First-principles data

Hf2 N4 Nb1 V1 (P3m1, #156) | DFT-PBEsol | lowest zone-center optical phonon frequency (negative if imaginary): 92.42 cm-1 | phonon contribution to the basal-plane electrical resistivity at 300 K: 61.67 μΩ·cm | c-axis ρe-ph at 300 K: 49.76 μΩ·cm | λ: 0.486 | electron mean free path (EMFP) at 300 K: 3.377 nm
Sn2PtS3Se3 (Cm), +2% biaxial strain in the (001) plane, other dimensions held | hybrid DFT (HSE06) | calculated band gap Eg: 1.6 eV
Ca1 Mg2 Te3 (Immm, #71) | hybrid DFT (HSE06) | calculated direct gap Eg,dir: 2.384 eV
S8 Ti3 Zr1 (R-3m, #166) | PET-OMAD-S (machine-learned potential) | ΔEf: -1.4 eV atom⁻¹
Br2 Cl1 Na3 (P-3m1, #164), at 0.5 GPa | DFT (LDA) | V/N: 23 Å³ per atom
Al1 Ga3 In2 P6 (P1, #1) | r2SCAN+D3(BJ)-ATM (remark: doubtful: it includes the strain energy of another functional's geometry) | energy relative to the composition-weighted average of InAl2P3 and InGa2P3 in their Cc forms: 1.292 meV atom⁻¹
Cu2 In6 La1 Y1 (Amm2, #38) | HISS+SOC | V/N: 23 Å³ per atom
La1 Li2 Se4 Y1 (P2/m, #10) | DFT (r2SCAN) (remark: without LO-TO splitting) | highest-frequency Γ mode without LO–TO splitting: 255 cm-1
Ge5 La1 (Immm, #71) | PET-OMat-S (machine-learned potential) | V/N: 22 Å³ per atom
BaScLiSSe2 (Cmcm), +2% biaxial strain in the (100) plane, other dimensions held | DFT (r2SCAN) (remark: without LO-TO splitting) | highest-frequency Γ mode without LO–TO splitting: 421 cm-1
IrAgCu2 (P4/mmm) | PET-OMat-S (machine-learned potential) | G_Hill: 55.00 GPa | Young's modulus (Voigt–Reuss–Hill average): 147.6 GPa | second-order elastic constant C11: 236.3 GPa | second-order elastic constant C12: 116.3 GPa | second-order elastic constant C13: 133.0 GPa | second-order elastic constant C33: 174.6 GPa
cubic TiS2 (Fd-3m, #227) | GFN1-xTB (tight binding) | V/N: 19 Å³ per atom; vs expt.: TiS2 (C2/m): volume 39.12 Å³/atom (diffraction)
Al2 Lu1 Si2 (P-3m1, #164), +0.8% biaxial strain in the (0001) plane | mBEEF | V/N: 19 Å³ per atom
Ga1 In1 S2 (P2_1/m, #11), +1.6% biaxial strain in the (010) plane | DFT (r2SCAN) (remark: without LO-TO splitting) | highest-frequency Γ mode without LO–TO splitting: 424 cm-1
Be1 Cd1 O4 Zn2 (I-42m, #121) | GW (G0W0@r2SCAN) | calculated direct gap Eg,dir: 2.821 eV
Cu1 Ir2 Zn1 (C2/m, #12) | DFT (r2SCAN) | unit-cell parameter a: 8.575 Å | b: 2.718 Å | cell parameter along the c axis: 4.707 Å | ρ_calc: 15.82 g/cm3 | average distance from each atom to its closest neighbor: 2.618 Å | interaxial angle β in the conventional cell: 100.8 deg